Calculated properties

In experiments on unstrained FeNi (alloy, Fm-3m), the ordered moment is 2.6 μB (for Fe, neutron diffuse scattering).
Q: What does TPSS give for L10 FeNi (P4/mmm, no. 123) (+1.5% [100] uniaxial strain)?
A: The mean density of states in a window of roughly ±0.2 eV centred on E_F is 0.615 states/eV per atom, the near-E_F spin polarization is -47.11 %, the highest spin magnetic moment among all atomic sites is 2.642 Bohr magnetons, the E(ε) − E(0) is 2.319 meV/atom and the σ_uniaxial (tensile > 0) is 4.724 GPa.